{"formula": "orthorhombic LaYAl2O6", "sg": "Imm2, orthorhombic", "xc": "HSE06@PBE", "calculated direct band gap [eV]": 6.127}
{"formula": "trigonal Ga4Se3S", "sg": "P3m1, trigonal", "case": "-1% (0001) biaxial strain", "xc": "PBE+D3(BJ)", "average volume per atom [Å³/atom]": 23.5}
{"formula": "orthorhombic PdZnAl6", "sg": "Pmmm, orthorhombic", "case": "uniaxially strained by -1% along [100]", "xc": "PET-MAD-S 1.6 (machine-learned potential)", "E_strain [meV atom⁻¹]": 0.433, "uniaxial normal stress (compression negative) [GPa]": -0.939}
{"formula": "Sr3NiIrO6", "sg": "R-3c", "xc": "PBE+U", "lattice parameter a [angstrom]": 9.673, "c [angstrom]": 11.31, "measured": "a = 9.578, c = 11.132 Å (K4CdCl6 type)"}
{"formula": "In2Si2O7", "sg": "C2/m", "case": "+1% biaxial strain in the (001) plane", "xc": "CHGNet 0.3.0 (machine-learned potential)", "E_strain [meV atom⁻¹]": 1.209, "direction-averaged in-plane stress σ_ip (positive for tension) [GPa]": 1.579}
{"formula": "W2MoS3Se3", "case": "sheet", "xc": "PBE", "remark": "doubtful", "valence band maximum below the vacuum level [eV]": 5.29}
{"formula": "monoclinic Hf3ZrS6Se2", "sg": "Cm, monoclinic", "case": "-1.2% (100) biaxial strain", "xc": "PBE+D3(BJ)", "lattice parameter a [angstrom]": 24.30, "b [angstrom]": 3.595, "c [angstrom]": 6.210, "mass per unit volume [g/cm3]": 6.183, "average nearest-neighbor distance [angstrom]": 2.550, "minimum distance from Hf to its nearest neighbors [angstrom]": 2.525}
{"formula": "tetragonal CaMgS2", "sg": "P4/mmm, tetragonal", "xc": "PET-MAD-S 1.6 (machine-learned potential)", "Hill-averaged shear modulus G_H [GPa]": 46.23, "Hill Young's modulus E_H [GPa]": 112.9, "elastic stiffness c11 [GPa]": 128.1, "elastic stiffness c12 [GPa]": 43.34, "elastic stiffness c13 [GPa]": 30.62, "elastic stiffness c33 [GPa]": 141.9}
{"formula": "tausonite (SrTiO3)", "case": "+3% (001) biaxial strain", "xc": "LDA", "E_strain [meV atom⁻¹]": 25.31, "direction-averaged in-plane stress σ_ip (positive for tension) [GPa]": 11.11}
{"formula": "PbSi2CGe2", "sg": "P3m1", "case": "+1.6% biaxial strain in the (0001) plane", "xc": "vdW-DF-C09", "mean density of states in a window of roughly ±0.2 eV centred on E_F [states/eV per atom]": 0.249}
{"formula": "delta′-NbN", "sg": "P63/mmc, hexagonal", "xc": "WC", "mean density of states in a window of roughly ±0.2 eV centred on E_F [states/eV per atom]": 0.319, "average electron speed at the Fermi level [10⁵ m/s]": 4.097}
{"formula": "GaAl3", "sg": "C2/m", "case": "+1.5% biaxial strain in the (001) plane", "xc": "PET-OMAD-S (machine-learned potential)", "average volume per atom [Å³/atom]": 16.6}
{"formula": "MoO3", "sg": "Pm-3m", "xc": "PBE", "remark": "doubtful", "average volume per atom [Å³/atom]": 13.9, "measured": "MoO3 (Pnma): volume = 12.69 Å³/atom (diffraction)"}
{"formula": "monoclinic W2Mo2Se3Te5", "sg": "Pm, monoclinic", "case": "+1.5% (001) biaxial strain", "xc": "r²SCAN+D3(BJ)", "lattice parameter a [angstrom]": 6.233, "b [angstrom]": 3.471, "c [angstrom]": 13.54, "mass per unit volume [g/cm3]": 8.134, "average nearest-neighbor distance [angstrom]": 2.655, "minimum distance from Mo to its nearest neighbors [angstrom]": 2.533}
{"formula": "tetragonal BiAlO3", "sg": "I4/mcm, tetragonal", "xc": "PBE", "average volume per atom [Å³/atom]": 11.0}
{"formula": "WGeSi2O8", "sg": "C2/m", "case": "+1% uniaxial strain along [010]", "xc": "PBEsol", "longest W–X distance (X = first-shell neighbor) [angstrom]": 1.979, "mean ε_trans [%]": -0.293}
{"formula": "monoclinic Sr2SbVO6", "sg": "Pm, monoclinic", "case": "ε = +2% along [100], all other strain components zero", "xc": "SevenNet-l3i5 (machine-learned potential)", "E_strain [meV atom⁻¹]": 2.683, "uniaxial normal stress (compression negative) [GPa]": 2.594}
{"formula": "tetragonal EuBi3", "sg": "P4/mmm, tetragonal", "xc": "LDA", "magnetic moment per atom [Bohr magnetons per atom]": 0.00}
{"formula": "rhombohedral InAl3SbAs3", "sg": "R3m, rhombohedral", "xc": "MACE-MPA-0 (machine-learned potential)", "average volume per atom [Å³/atom]": 26.1}
{"formula": "rhombohedral Sc2In2AlN5", "sg": "R3m, rhombohedral", "xc": "PBEsol", "calculated direct band gap [eV]": 1.509}
{"formula": "GeSSe", "case": "sheet", "xc": "PW91", "remark": "doubtful", "electron affinity χ [eV]": 5.87}
{"formula": "orthorhombic Sn2SiGeO8", "sg": "Pmmm, orthorhombic", "xc": "AM05", "calculated direct band gap [eV]": 0.468}
{"formula": "tetragonal TiNbO4", "sg": "P-4m2, tetragonal", "xc": "PBEsol", "lattice parameter a [angstrom]": 3.449, "c [angstrom]": 5.074, "mass per unit volume [g/cm3]": 5.634, "average nearest-neighbor distance [angstrom]": 1.960}
{"formula": "SnZnSSe", "case": "sheet, at the lattice parameters of SnCdSSe", "xc": "PBEsol", "remark": "without LO-TO splitting", "ω_max(Γ) [cm⁻¹]": 291}